First-principles data

Task: estimate the PBE result for hexagonal PbLi₂Si (#194) (1 GPa) (remark: doubtful).
Answer: mean density of states in a window of roughly ±0.2 eV centred on EF 0.361 states/eV per atom

Task: estimate the PBE result for orthorhombic NbTiSi₄ (#22) ((100) plane strained biaxially by +1.5%).
Answer: mean density of states in a window of roughly ±0.2 eV centred on EF 0.279 states/eV per atom

Q: What does r²SCAN give for trigonal Au₂Ge₂Se₅ (#164) (remark: doubtful)?
A: The mean density of states in a window of roughly ±0.2 eV centred on EF is 0.455 states/eV per atom.

When unstrained MnSi (cubic B20, P213) is measured, the ordered moment is 0.4 μB (for Mn, helimagnetic ordered state).
Task: estimate the vdW-DF-cx result for B20 MnSi (P213) (-1% biaxial strain in the (001) plane).
Answer: mean density of states in a window of roughly ±0.2 eV centred on EF 0.686 states/eV per atom, spin polarization near the Fermi level -41.73 % and largest local magnetic moment (spin contribution) 0.972 Bohr magnetons

Q: What does r²SCAN+D3(BJ) give for LiAg2Ga (Fm-3m)?
A: The mean density of states in a window of roughly ±0.2 eV centred on EF is 0.254 states/eV per atom and the average electron speed at the Fermi level is 12.92 10⁵ m/s.

Task: estimate the optB88-vdW result for hexagonal PtRu (#187) ((11-20) plane strained biaxially by +3%).
Answer: mean density of states in a window of roughly ±0.2 eV centred on EF 1.613 states/eV per atom, average electron speed at the Fermi level 3.285 10⁵ m/s, strain energy per atom 34.91 meV/atom and average in-plane stress (tensile positive) 12.08 GPa

Task: estimate the PBEsol result for tetragonal CoNiSr₂O₆ (#123).
Answer: mean density of states in a window of roughly ±0.2 eV centred on EF 0.835 states/eV per atom and spin polarization near the Fermi level -76.73 %

Q: What does PBE give for tetragonal Ni₆PtFe (#123) (+0.75% [001] uniaxial strain)?
A: The mean density of states in a window of roughly ±0.2 eV centred on EF is 1.265 states/eV per atom, the spin polarization near the Fermi level is -67.62 %, the largest local magnetic moment (spin contribution) is 2.876 Bohr magnetons, the strain energy per atom is 0.303 meV/atom and the σ (uniaxial, tension positive) is 1.188 GPa.

Q: What does MS2 give for 1T-TiSe₂?
A: The mean density of states in a window of roughly ±0.2 eV centred on EF is 0.245 states/eV per atom and the average electron speed at the Fermi level is 3.980 10⁵ m/s.

Task: estimate the PBE result for rhombohedral MoW₆ (#148) ((0001)-plane biaxial strain: +4.5%, cell clamped out of plane) (remark: doubtful).
Answer: mean density of states in a window of roughly ±0.2 eV centred on EF 0.470 states/eV per atom

Q: What does revPBE give for a sheet of NbS2 (on the lattice of NbSe2)?
A: The mean density of states in a window of roughly ±0.2 eV centred on EF is 1.039 states/eV per atom.

Task: estimate the MS2 result for trigonal ordered ReS₀.₅Se₀.₅Te (#156).
Answer: mean density of states in a window of roughly ±0.2 eV centred on EF 0.758 states/eV per atom

Task: estimate the PBE result for rhombohedral NiCo₃Si₄ (#146) (4 GPa).
Answer: mean density of states in a window of roughly ±0.2 eV centred on EF 0.402 states/eV per atom

Q: What does r²SCAN give for orthorhombic WZr₂ (#65)?
A: The mean density of states in a window of roughly ±0.2 eV centred on EF is 1.248 states/eV per atom.

Q: What does PBE give for Ir2Cu (I4/mcm) (+2% biaxial strain in the (001) plane, other dimensions held)?
A: The mean density of states in a window of roughly ±0.2 eV centred on EF is 1.326 states/eV per atom.

Task: estimate the PBE result for monoclinic RhCo (#12) (in the unit cell of RuRh).
Answer: mean density of states in a window of roughly ±0.2 eV centred on EF 1.613 states/eV per atom, average electron speed at the Fermi level 2.519 10⁵ m/s, spin polarization near the Fermi level -30.22 %, largest local magnetic moment (spin contribution) 1.944 Bohr magnetons, unscreened plasma energy averaged over polarisation directions 5.240 eV and orientation-averaged ρλ product 6.724 10⁻¹⁶ Ω m²

Task: estimate the revPBE result for Re2S3Te (P3m1).
Answer: mean density of states in a window of roughly ±0.2 eV centred on EF 0.805 states/eV per atom and largest local magnetic moment (spin contribution) 0.000 Bohr magnetons

Q: What does PBE give for hexagonal Ba (#194)?
A: The mean density of states in a window of roughly ±0.2 eV centred on EF is 1.417 states/eV per atom.

Task: estimate the rSCAN result for tetragonal WRbN₂F (#123).
Answer: mean density of states in a window of roughly ±0.2 eV centred on EF 0.350 states/eV per atom

Task: estimate the PBEsol result for Au2AgSn (Amm2).
Answer: mean density of states in a window of roughly ±0.2 eV centred on EF 0.288 states/eV per atom

Task: estimate the PBEsol result for cubic SnNi₂Ag (#225).
Answer: mean density of states in a window of roughly ±0.2 eV centred on EF 0.544 states/eV per atom and average electron speed at the Fermi level 6.386 10⁵ m/s

Task: estimate the WC result for orthorhombic CdNa (#59) (+2.4% axial strain along [100] at fixed cross-section).
Answer: mean density of states in a window of roughly ±0.2 eV centred on EF 0.402 states/eV per atom, strain energy per atom 2.004 meV/atom and σ (uniaxial, tension positive) 1.024 GPa

Task: estimate the WC result for rock-salt TiN (Fm-3m).
Answer: mean density of states in a window of roughly ±0.2 eV centred on EF 0.422 states/eV per atom and average electron speed at the Fermi level 7.065 10⁵ m/s

Task: estimate the PBEsol result for hexagonal AlMn₂As₃ (#187) (in the unit cell of Sc₂AlAs₃).
Answer: mean density of states in a window of roughly ±0.2 eV centred on EF 0.585 states/eV per atom, spin polarization near the Fermi level 6.01 % and largest local magnetic moment (spin contribution) 3.481 Bohr magnetons

Task: estimate the PBEsol result for tetragonal Au₂LuB₂C (#139) (in the unit cell of LuNi₂B₂C).
Answer: mean density of states in a window of roughly ±0.2 eV centred on EF 0.233 states/eV per atom, unscreened plasma energy averaged over polarisation directions 5.819 eV, basal-plane Drude plasma energy ħω_p 5.718 eV, intraband plasma frequency ωp (E ∥ c) 6.017 eV, orientation-averaged ρλ product 11.81 10⁻¹⁶ Ω m² and ρλ perpendicular to the c-axis 11.78 10⁻¹⁶ Ω m²

Task: estimate the PBEsol result for orthorhombic Sn₂Au₃Co₃ (#25) (in the unit cell of Co₃Cu₃Sn₂).
Answer: mean density of states in a window of roughly ±0.2 eV centred on EF 0.770 states/eV per atom, spin polarization near the Fermi level -5.06 % and largest local magnetic moment (spin contribution) 0.136 Bohr magnetons

Experiment gives Th (Fm-3m) a shear modulus of 29.03 GPa (averaged experimental value referred to 0 K), a Young's modulus of 72 GPa, a C11 of 75.3 GPa (single crystal, 300 K, ultrasonic resonance and pulse-echo) and a C12 of 48.9 GPa (single crystal, 298 K, adiabatic).
Q: What does LDA give for fcc Th (initial structure: fcc)?
A: The mean density of states in a window of roughly ±0.2 eV centred on EF is 1.323 states/eV per atom, the average electron speed at the Fermi level is 6.522 10⁵ m/s, the G_VRH is 41.28 GPa, the VRH Young's modulus is 101.6 GPa, the elastic tensor component C11 is 91.06 GPa and the elastic tensor component C12 is 48.78 GPa.

Q: What does LDA give for Ni2BiBr (P-6m2) (at 10 GPa)?
A: The mean density of states in a window of roughly ±0.2 eV centred on EF is 0.386 states/eV per atom and the average electron speed at the Fermi level is 5.118 10⁵ m/s.

Q: What does RPBE give for a 2D sheet of InBiMnTe₄?
A: The mean density of states in a window of roughly ±0.2 eV centred on EF is 0.212 states/eV per atom, the spin polarization near the Fermi level is 48.85 % and the largest local magnetic moment (spin contribution) is 4.089 Bohr magnetons.

Q: What does r²SCAN give for cubic SnCoCuAg (#216)?
A: The mean density of states in a window of roughly ±0.2 eV centred on EF is 0.289 states/eV per atom, the average electron speed at the Fermi level is 7.935 10⁵ m/s, the spin polarization near the Fermi level is -13.40 % and the largest local magnetic moment (spin contribution) is 1.645 Bohr magnetons.

Task: estimate the PBEsol result for cubic Ru₂NbTi (#225) (remark: doubtful).
Answer: mean density of states in a window of roughly ±0.2 eV centred on EF 0.838 states/eV per atom

Task: estimate the AM05 result for NaCl-type InTe (1 GPa).
Answer: mean density of states in a window of roughly ±0.2 eV centred on EF 0.448 states/eV per atom